HSE06 predicts that Ca2 O4 Sn1 (No. 55) has a calculated band gap of 4.5 eV. As measured, it has a band gap of 5.05 eV.
PET-OMat-S (machine-learned potential) predicts that Au2 Ba1 S3 Se1 Si1 (No. 5) (C2 ordered phase, 40% dissimilar pairs) has an energy relative to the P1 order with 50% unlike pairs of -1.523 meV/atom.
r2SCAN gives C1 Ga1 Hf1 Nb1 (No. 187) a density of states within about 0.2 eV of the Fermi level of 0.281 states/eV per atom, a shear modulus (Hill average) of 110.6 GPa, a Young's modulus (Hill average) of 273.2 GPa, an elastic constant C11 of 312.6 GPa, an elastic constant C12 of 97.45 GPa and an elastic constant C13 of 112.3 GPa.
r2SCAN predicts that Bi1 Ga1 Sn1 (No. 107) (+0.5% (100) biaxial strain) has a lattice constant c of 12.25 Å, a density of 8.495 g/cm³, a mean distance to the nearest neighbour of 3.062 Å, a shortest distance from Bi to its first shell of neighbours of 3.150 Å, a longest distance from Bi to its first shell of neighbours of 3.598 Å and a strain normal to the (100) plane of -0.553 %.
HSE12 predicts that Hg1 Se3 Te3 Zn5 (No. 156) has a calculated smallest direct gap of 1.510 eV and a median energy of the optical transitions of 5.782 eV.
PET-OMat-S (machine-learned potential) gives C3 Mo2 Zr4 (No. 156) a bulk modulus of 159 GPa.
SevenNet-0 (machine-learned potential) gives Li2CdSiSe4 (I-42m) a bulk modulus of 30 GPa.
WC gives ordered In$_{2.5}$Ga$_{0.5}$Se$_{4}$ (No. 82) (fixed In$_{5}$GaS$_{8}$ cell) a density of states within about 0.4 eV of the Fermi level of 0.206 states/eV per atom.
PBEsol predicts that Cr2 Fe5 Pd3 (No. 10) (remark: doubtful) has a calculated band gap of 0.0 eV.
LDA gives Ca1 H4 K2 (No. 139) a formation energy of -0.4 eV/atom.
PET-OMat-S (machine-learned potential) predicts that CePt (Cmcm) has a volume of 24 Å³/atom. As measured, it has a volume of 23.78 Å³/atom (diffraction).
HSE06 predicts that Al2 S2 Se3 (No. 8) (fixed Ga$_{2}$Se$_{3}$S$_{2}$ cell) has an elastic Debye temperature of 264.9 K.
PBEsol predicts that Li1 Rh1 Sn1 Ti1 (No. 216) has a density of 7.615 g/cm³, a mean distance to the nearest neighbour of 2.695 Å, a lattice constant a of 6.224 Å and a mean distance from the Ti site to its 8 nearest neighbours of 2.695 Å.
HSE06 predicts that ordered Si$_{0.25}$Ge$_{0.75}$ (No. 115) has a calculated band gap of 1.0 eV.
PBEsol+U gives Sr2Mn2OSe2F2 (I4/mmm) (spins alternating (101) planes) (remark: doubtful: it includes the strain energy of another functional's geometry) an energy relative to the ferromagnetic start of -193.9 meV per Mn atom.
PBEsol+SOC gives Fe2PbSi (P4/mmm) a calculated band gap of 0.0 eV.